Calculations on ordered Ti₃Te₀.₅Se₁.₅ (No. 38) with HSE06 yield a calculated band gap of 0.0 eV. Calculations on cubic zirconium(III) nitride (sheared by +6.75% between the [001] and [110] axes) with HSE06 yield a calculated band gap of 0.0 eV. When unstrained ZrN (Fm-3m) is measured, the band gap is 0 eV (a metal, no gap). With HISS, we obtain for Ge1 Sc2 Se1 (No. 166) (sheared by +1.12% between the [0001] and [1-100] axes) a calculated band gap of 0.0 eV. Calculations on Cd1 Mn1 Te2 (No. 25) (at the lattice parameters of CdZnTe₂) with HISS yield a calculated band gap of 2.0 eV. Experiment gives unstrained Cd1 Mn1 Te2 (alloy, F-43m) a band gap of 2.1 eV (293 K, optical absorption edge). Calculations on Cd1 Mg1 S1 Se1 (No. 25) (-2.25% biaxial strain parallel to (001), zero out-of-plane strain) with HSE03 yield a calculated band gap of 1.4 eV. With PBEsol, we obtain for Ag1 Cl6 Ir1 K2 (No. 164) a calculated band gap of 1.8 eV. Calculations on F6 In1 Sb1 (No. 12) (sheared by +0.75% between the [100] and [010] axes) with DD-RSH-CAM+SOC (remark: doubtful: the cell may not be fully relaxed) yield a calculated band gap of 6.5 eV. Calculations on Pb2SSe (I41/amd) (at 2 GPa) with LDA (VWN) yield a calculated band gap of 0.1 eV. Experiment gives PbS0.5Se0.5 (alloy, Fm-3m) at ambient pressure a band gap of 0.33 eV (300 K). Calculations on Ba1 Ca1 Ge2 Zn2 (No. 44) with HSE06 yield a calculated band gap of 0.0 eV. Calculations on In1 K1 Mg2 S4 (No. 121) with TASK yield a calculated band gap of 4.5 eV. Calculations on Ba1 Zn1 (No. 123) with PBEsol yield a calculated band gap of 0.0 eV. Calculations on Co1 H6 Y1 (No. 166) with BLYP yield a calculated band gap of 1.6 eV. Calculations on Cr₂S₃ (chromic sulfide) (No. 167) with HSE06 yield a calculated band gap of 1.4 eV. In experiments on Cr2S3 (phase not stated), the band gap is 0.9 eV (n-type). With HSE06, we obtain for S1 Sc3 Zn1 (No. 221) a calculated band gap of 0.0 eV. With M11, we obtain for Br1 O4 Sb2 Tl1 (No. 123) a calculated band gap of 6.4 eV. Calculations on RbAg2AuS2 (C2/m) with HSE06 yield a calculated band gap of 2.6 eV. With PBE0-1/3, we obtain for BaZnO₂ (barium zinc oxide) (No. 63) a calculated band gap of 5.3 eV. Calculations on Cs3TlF4 (R3m) (-2% biaxial strain in the (0001) plane) with HSE06 yield a calculated band gap of 5.2 eV. Calculations on Ac2SeSCl2 (P-4m2) with RS-DDH yield a calculated band gap of 4.9 eV. With HSE06, we obtain for Al1 Sc2 Zn1 (No. 123) (ε_biax = +3% in the (110) plane) a calculated band gap of 0.0 eV. Calculations on Co4 Cr3 Zn1 (No. 166) with r2SCAN+rVV10 yield a calculated band gap of 0.0 eV. Calculations on Ce4 Ge3 Mn4 Si1 (No. 107) with HSE06 yield a calculated band gap of 0.0 eV. Calculations on Sc7InN8 (Cmmm) with DSH yield a calculated band gap of 1.7 eV. With HSE06, we obtain for Cl6 Na1 Rb1 Sr2 (No. 146) a calculated band gap of 6.6 eV.